Calculated properties

According to r²SCAN+rVV10, thallium vanadium chloride (TlVCl$_{6}$) [C2/c] has a density of 4.10 g/cm³, an energy above competing phases of 30 meV/atom and a cohesive energy of 3.19 eV/atom.
At the r²SCAN+U level, niobium vanadium oxide (NbVO$_{5}$) [Cc] shows a bulk modulus of 43 GPa.
At the r²SCAN+rVV10 level, the (0001) facet of thallium magnesium selenide (Tl$_{2}$MgSe$_{2}$) [R$\bar{3}$m] shows a surface energy of 0.15 J/m2.
According to DFT-r2SCAN, Na$_{4}$Ca(CN$_{2}$)$_{3}$ (3 1 0) [Im$\bar{3}$m] (remark: may be polar) has a surface energy of 0.96 J/m2.
According to DFT-r2SCAN, the (11-22) surface of Na2PbCd3O6 [P3112] has a surface energy of 0.88 J/m2.
As measured, WO3 (P-1) has a volume of 13.19 Å³/atom (diffraction). According to r²SCANh, δ-WO$_{3}$ has a volume of 13.3 Å³/atom.
According to r²SCAN+rVV10, the (10-1) surface of CsGeH3 [P21/m] has a surface energy of 0.23 J/m2.
According to DFT-r2SCAN, strontium thorium osmium silicide (SrThOs$_{4}$Si$_{4}$) [P4/mmm] has a density of 10.96 g/cm³, an energy above competing phases of 27 meV/atom, a cohesive energy of 6.53 eV/atom and a states at Fermi level of 0.38 per eV per atom.
At the Eliashberg theory (on r²SCAN's linear response, with PBEsol's spin-orbit correction) level, calcium yttrium telluride (Ca$_{2}$YTe$_{3}$) [P4/nmm] (spin-orbit: if heavy) shows a superconducting temperature by isotropic Eliashberg theory of 2.6 K, a superconducting temperature by anisotropic Eliashberg theory in r2SCAN, with any correction for spin-orbit coupling of 5.2 K, an electron-phonon coupling λ of 0.79, a logarithmic mean energy of the phonons that couple in r2SCAN, with any correction for spin-orbit coupling of 6.7 meV, a Sommerfeld coefficient γ in r2SCAN, with any correction for spin-orbit coupling of 5.46 mJ/(mol K²) and a London penetration depth without defects in r2SCAN, with any correction for spin-orbit coupling of 101 nm.
According to a thermal average over PBEsol's bands (fitted to HSE06's), cubic Th3P4-type Ti$_{3}$N$_{4}$ (carriers: electrons) has an electrons' conductivity mass on HSE06's bands of 0.463 mₑ.
According to DFT-r2SCAN, gallium aluminum phosphide (Ga$_{2}$AlP$_{3}$) [I$\bar{4}$m2] has a net magnetic moment of 0.00 μB/atom.
At the DFT-r2SCAN level, MgAl$_{4}$SiP$_{6}$ [P2$_{1}$] shows a lattice thermal conductivity along a at 300 K by the Boltzmann equation in r2SCAN of 39.04 W/(m K), a lattice thermal conductivity along b at 300 K by the Boltzmann equation in r2SCAN of 42.36 W/(m K), a lattice thermal conductivity along c at 300 K by the Boltzmann equation in r2SCAN of 39.44 W/(m K), a free path beyond which half of the heat is carried at 300 K by the Boltzmann equation in r2SCAN of 325.8 nm, a mean lattice thermal conductivity with one isotope of each element at 300 K by the Boltzmann equation in r2SCAN of 40.35 W/(m K) and a share of the heat-carrying phonons' scattering that is by four-phonon collisions at 300 K by the Boltzmann equation in r2SCAN of 6.6 %.
At the DFT-r2SCAN level, the La-Cd-Zn compound LaCd$_{9}$Zn$_{2}$ [I4$_{1}$/amd] shows a net magnetic moment of 0.00 μB/atom.
According to DFT-r2SCAN, indium gallium hafnium oxide (In$_{2}$Ga$_{2}$Hf$_{5}$O$_{16}$) [C2/m] has a volume of 12.8 Å³/atom.
According to DFT-r2SCAN, CaHfNi2Sb2 [I-42d] (temperature: 300) has a lattice thermal conductivity along c at 300 K by the Boltzmann equation in r2SCAN of 4.36 W/(m K).
According to DFT-r2SCAN, CsTaF6 [R-3] has a bulk modulus of 14 GPa.
At the DFT-r2SCAN level, HfTa$_{2}$ReOsB$_{2}$ (1 1 3) [Amm2] shows a surface energy of 3.28 J/m2.
According to r²SCAN, of the electrons alone, at long wavelengths, K$_{2}$Cr$_{3}$Hf$_{4}$Si$_{3}$O$_{24}$ [C2] has a refractive index of 1.839 and a birefringence of 0.044.
At the Boltzmann equation in r²SCAN, with Rb's mass set to 23 level, rubidium protactinium oxide (RbPaO$_{3}$) [Pm$\bar{3}$m] (temperature: 300, mass of: Rb, mass: 23.0) shows a share of the lattice thermal conductivity that is tunnelling between modes at 300 K by the Boltzmann equation in r2SCAN, with one element's mass changed of 3.14 %, a share of the heat-carrying phonons' scattering that is by four-phonon collisions at 300 K by the Boltzmann equation in r2SCAN, with one element's mass changed of 13.0 %, a free path beyond which half of the heat is carried at 300 K by the Boltzmann equation in r2SCAN, with one element's mass changed of 26.3 nm, a lattice thermal conductivity along a at 300 K by the Boltzmann equation in r2SCAN, with one element's mass changed of 9.79 W/(m K), a lattice thermal conductivity along b at 300 K by the Boltzmann equation in r2SCAN, with one element's mass changed of 9.79 W/(m K) and a lattice thermal conductivity along c at 300 K by the Boltzmann equation in r2SCAN, with one element's mass changed of 9.79 W/(m K).
According to DFT-HSE06, Cu$_{12}$Ti$_{4}$SiO$_{16}$ [I23] has a formation energy of -1.62 eV/atom.
At the DFT-r2SCAN level, samarium rhenium oxide (Sm$_{6}$ReO$_{12}$) [P2$_{1}$/c] (remark: 4f moments left out; the magnetic order is undecided) shows a largest atomic moment of 0.40 μB, a magnetisation of 0.04 T and a lead of parallel spins over the best other order of 0.0 meV per magnetic atom.
At the DFT-r2SCAN level, magnesium zinc arsenide (MgZn$_{2}$As$_{2}$) [P$\bar{3}$m1] (temperature: 300) shows a lattice thermal conductivity in its best direction at 300 K by the Boltzmann equation in r2SCAN of 2.87 W/(m K), a mean lattice thermal conductivity with one isotope of each element at 300 K by the Boltzmann equation in r2SCAN of 2.54 W/(m K), a share of the heat-carrying phonons' scattering that is by four-phonon collisions at 300 K by the Boltzmann equation in r2SCAN of 10.1 %, a free path beyond which half of the heat is carried at 300 K by the Boltzmann equation in r2SCAN of 12.3 nm, a lattice thermal conductivity along a at 300 K by the Boltzmann equation in r2SCAN of 2.87 W/(m K) and a lattice thermal conductivity along b at 300 K by the Boltzmann equation in r2SCAN of 2.87 W/(m K).
According to DFT-HSE06, lithium thallium fluoride (Li$_{3}$TlF$_{6}$) [Pna2$_{1}$] has a calculated least direct gap of 5.34 eV.
According to DFT-r2SCAN, spinel ZnCo$_{2}$O$_{4}$ has a bulk modulus of 230 GPa.
At the r²SCAN+rVV10, from the Fermi surface level, the Ir-Sn compound IrSn$_{2}$ [Fm$\bar{3}$m] shows a mean plasma frequency of 6.06 eV.
At the DFT-HSE06 level, GeSi$_{2}$N$_{2}$ [Cmc2$_{1}$] (temperature: 300) shows a lattice thermal conductivity in its best direction at 300 K by the Boltzmann equation in HSE06 of 63.28 W/(m K), a mean lattice thermal conductivity with one isotope of each element at 300 K by the Boltzmann equation in HSE06 of 53.68 W/(m K), a share of the heat-carrying phonons' scattering that is by four-phonon collisions at 300 K by the Boltzmann equation in HSE06 of 4.0 %, a free path beyond which half of the heat is carried at 300 K by the Boltzmann equation in HSE06 of 227.9 nm, a lattice thermal conductivity along a at 300 K by the Boltzmann equation in HSE06 of 38.33 W/(m K) and a lattice thermal conductivity along b at 300 K by the Boltzmann equation in HSE06 of 46.29 W/(m K).
At the DFT-HSE06 level, Lu6Hf2V5Re3B32 [Pm] shows a calculated band gap of 0.00 eV.
According to Boltzmann equation in r²SCAN+rVV10, the Cs-Li-Bi compound Cs$_{2}$LiBi [P6$_{3}$/mmc] (temperature: 300) has a mean lattice thermal conductivity at 300 K by the Boltzmann equation in r2SCAN of 0.50 W/(m K), a lattice thermal conductivity in its worst direction at 300 K by the Boltzmann equation in r2SCAN of 0.40 W/(m K), a ratio of the best direction's lattice thermal conductivity to the worst's at 300 K by the Boltzmann equation in r2SCAN of 1.72, a mean width of the phonons, as a share of their frequency, at 300 K by the Boltzmann equation in r2SCAN of 7.33 % and a share of the lattice thermal conductivity that is tunnelling between modes at 300 K by the Boltzmann equation in r2SCAN of 13.35 %.
According to HSE06, with r²SCAN's spin-orbit correction, BiIn$_{7}$Sb$_{2}$Te$_{6}$ [P1] has a calculated band gap in the photodiode of 0.70 eV.
At the r²SCAN+rVV10 level, triclinic Cl<sub>2</sub>FGaO<sub>3</sub>S [P-1] shows a formation energy of -1.53 eV/atom.
According to r²SCAN+rVV10, ordered InAs$_{0.125}$P$_{0.875}$ [F$\bar{4}$3m] (temperature: 300) has a lattice thermal conductivity along c at 300 K by the Boltzmann equation in r2SCAN of 40.03 W/(m K).
According to DFT-r2SCAN, lanthanum aluminum antimonide (LaAl$_{4}$Sb$_{5}$) [P3m1] has a density of 4.58 g/cm³, an energy above competing phases of 121 meV/atom and a cohesive energy of 3.50 eV/atom.